DFT results

Formula & Space group & System & Method & Remark & Result & measured \\
\hline
monoclinic Ta$_9$Re$_2$Si$_{16}$ (tantalum rhenium silicide) & C2 & intermediate pair & PBEsol & - & density of states within about 0.4 eV of the Fermi level 0.381 states/eV per atom; interaction energy of the pair (negative for attraction) -0.948 eV & - \\
(11-20)-oriented trigonal ordered ZrSb$_{0.5}$As$_{0.25}$P$_{0.25}$ surface & P-3m1 & 9.6-Å-thick slab & HSE06 & doubtful: it includes the strain energy of another functional's geometry & surface energy 1.58 J/m² & - \\
orthorhombic Y-Pt-Pd compound YPt$_5$Pd$_2$ & Pbam & Zn on the Pd site (Zn$_{Pd}$), 1 out of 8 & vdW-DF-cx & - & density of states within about 0.4 eV of the Fermi level 0.938 states/eV per atom & - \\
Pd5CuSn2 & Pbam & neutral Pd vacancy (site 3 of 3), 32-atom cell, from the pure elements & MACE-MPA-0 (machine-learned potential) & - & formation energy 1.26 eV & - \\
rhombohedral HfSe$_2$ (hafnium selenide) & R-3m & two-dimensional crystal, 2L & HSE12 & - & computed band gap 1.44 eV & bulk HfSe2 (1T): band gap 1.1 eV (indirect) \\
orthorhombic Fe$_2$OSe$_2$Sr & Pmmn & Ca on the Sr site (Ca$_{Sr}$), 1 out of 4 & r2SCAN & not the ground state & substitution energy 0.23 eV & - \\
PdNi6 & R-3m & (11-20) surface, 5.0 Å film & r2SCAN & - & density of states within about 0.2 eV of the Fermi level 0.915 states/eV per atom; spin polarisation near the Fermi level -59.25 %; largest spin moment on one atom 1.021 μB & - \\
tetragonal Pd$_5$AuAs (palladium gold arsenide) & P4/mmm & In on the Pd site (In$_{Pd}$) (11-fold site), 1 out of 20 & BEEF-vdW & doubtful: it includes the strain energy of another functional's geometry & substitution energy -0.08 eV & - \\
(100)-oriented tetragonal Pt-Au-Cu-In compound PtAuCuIn surface & I-4m2 & 6.0-Å-thick slab & HSE06 & - & work function 4.38 eV & - \\
rhombohedral CoSe (cobalt selenide) & R3m & Bi on the Se site (Bi$_{Se}$), 1 out of 15 & r2SCAN & - & substitution energy 1.65 eV & - \\
monoclinic CaCu$_4$MgSe$_6$Si$_2$Te$_2$ & Cm & - & PET-OMat-S (machine-learned potential) & - & formation energy -0.52 eV per atom & - \\
orthorhombic SnGe$_2$ (tin germanide) & Imma & (001) slab, 9.0 Å film with H-terminated surfaces & HSE06 & - & computed smallest direct gap 0.872 eV & - \\
monoclinic MnCo$_2$CuN (manganese cobalt copper nitride) & P2/m & Cd on the Cu site (Cd$_{Cu}$), 1 out of 6 & HSE06 & - & density of states within about 0.4 eV of the Fermi level 0.187 states/eV per atom; spin polarisation near the Fermi level -51.29 %; net spin moment of the cell 43.2 μB; largest spin moment on one atom 3.600 μB & - \\
alpha-PbO2-type GeO2 & Pbcn & V substituting for Ge, 1 in 8 & HSE06 & doubtful: it includes the strain energy of another functional's geometry & substitution energy -2.57 eV & - \\
orthorhombic LaSe$_2$ (lanthanum selenide) & Pma2 & - & r2SCAN & - & computed widest gap near the Fermi level 0.468 eV; computed gap between filled and empty levels 0.468 eV & LaSe2 (P21/c): band gap 1.06 eV (film, optical transmission) \\
(001)-oriented orthorhombic AgCl$_2$Cs surface & - & 5.5-Å-thick slab & HSE06 & - & computed smallest direct gap 4.266 eV & - \\
TiCrIr₆ & P4/mmm & neutral chromium antisite on the titanium site (Cr_Ti), cell size N_atoms = 32 & r2SCAN & - & mean outward shift of the defect site's first shell of neighbours -0.021 Å; largest shift of a host atom 0.024 Å & - \\
orthorhombic ordered Hf$_{1.5}$Ti$_{0.5}$CrSi$_2$ & Amm2 & - & SevenNet-0 (machine-learned potential) & - & volume 15.7 Å³ per atom & - \\
YbFe4Ge2 & P42/mnm & (100) surface, 7.1 Å film & rMS-RPBEl & 4f moments left out & magnetic moment 0.88 μB per atom & - \\
(110)-oriented tetragonal ordered InAs$_{0.5}$Sb$_{0.5}$ surface & I-42d & 8.9-Å-thick slab & MS-B86bl & - & electron affinity 3.78 eV & - \\
hexagonal N$_2$SSc$_4$Sn & P-6m2 & neutral vacancy on the N sublattice (V$_{N}$), periodic cell with 32 atoms & LDA & - & density of states within about 0.4 eV of the Fermi level 0.422 states/eV per atom & - \\
Ni7PdCu2Ag2 & P1 & - & PBEsol & - & density 9.954 g/cm³; mean distance to the nearest neighbour 2.487 Å; lattice constant a 4.448 Å; lattice constant b 5.770 Å; lattice constant c 6.278 Å; mean distance from Pd to its 12 nearest neighbours 2.588 Å & - \\
monoclinic Mn$_3$As (manganese arsenide) & P2$_1$/m & Ge on the As site (Ge$_{As}$), 1 out of 8 & r2SCAN & doubtful: the cells may be in different spin or electronic states, so their differences needn't come from the stated change & density of states within about 0.4 eV of the Fermi level 0.465 states/eV per atom; spin polarisation near the Fermi level -7.08 %; net spin moment of the cell 9.227 μB & - \\
tetragonal KMnCl$_3$ (potassium manganese chloride) & P4/mbm & - & HSE06 & not the ground state & lattice constant a 7.013 Å; lattice constant c 5.141 Å; density 2.632 g/cm³; mean distance to the nearest neighbour 2.681 Å; shortest distance between two atoms 2.535 Å & KMnCl3 (tetragonal perovskite): density 2.67 g/cm³ (flotation in toluene) \\
monoclinic Sc$_2$Ga$_3$AlN$_6$ (scandium gallium aluminum nitride) & C2/m & (100) slab, 13.6-Å-thick slab & MACE-MPA-0 (machine-learned potential) & - & surface energy 1.68 J/m² & - \\
rhombohedral Co-Pd compound CoPd$_5$ & R32 & Ni on the Co site (Ni$_{Co}$), 1 out of 4 & PBEsol & - & lattice constant a 4.684 Å; lattice constant c 13.33 Å; mean distance from the doped site to its 12 nearest neighbours 2.711 Å; change in volume per atom -0.046 % & - \\
(100)-oriented orthorhombic Mn-Fe-Co compound MnFe$_3$Co surface & Imm2 & 6.0-Å-thick slab & LDA & doubtful & work function 4.50 eV & - \\
trigonal Hf$_2$SnS$_6$ (hafnium tin sulfide) & P-31m & - & optB88-vdW & - & hole mass (harmonic mean over directions) 0.883 m_e & - \\
trigonal Au-Cu-Sn compound AuCuSn$_2$ & P3m1 & Sb on the Sn site (Sb$_{Sn}$) (site 1 of 8), 1 out of 24 & HSE06 & - & density of states within about 0.4 eV of the Fermi level 0.301 states/eV per atom & - \\
trigonal AgMnSe$_2$ (silver manganese selenide) & P-3m1 & (10-10) slab, 9.8-Å-thick slab & optB88-vdW & - & density of states within about 0.2 eV of the Fermi level 0.349 states/eV per atom; spin polarisation near the Fermi level 99.90 %; largest spin moment on one atom 4.208 μB & - \\
AgCuNiSn & Ama2 & (010) surface, 13.4 Å film & SevenNet-l3i5 (machine-learned potential) & - & surface energy 0.71 J/m² & - \\
tetragonal TbScGe (terbium scandium germanide) & I4/mmm & (001) slab, 7.7-Å-thick slab & PBEsol & - & magnetic moment 1.88 μB per atom & - \\